Simulation summary

formula  symmetry  functional  V/N [Å³ per atom]  observed
Co3 Fe1 Mn4  P4/nmm, no. 129  r²SCAN  12.2  -
As2 K5 N9 O4  P1, no. 1  r2SCAN+rVV10  17.3  -
Lu2 O10 U3  P-1, no. 2  r²SCAN  12.7  -
Be2 H6 Mg1  F222, no. 22  r²SCAN  12.0  -
Li2 Mo3 N2 S4  Cm, no. 8  r2SCAN+rVV10  14.0  -
α-silver vanadium trioxide  -  r²SCAN  14.4  volume 14.08 Å³/atom (diffraction)
MgVO(PO4)  C2/c  PBE  11.3  -
Co1 Ni5 V1  Cm, no. 8  r²SCAN  10.8  -
B3 Cr1 O6  P6₃/mmc, no. 194  r²SCAN  12.2  -
Mg3 N5 Sn1 Ta1  C2/m, no. 12  r²SCAN  10.8  -
ZrTa2V6  I41/amd  r²SCAN  15.4  -
TlSe-type thallium indium selenide  -  HSE06  29.1  volume 27.77 Å³/atom (diffraction)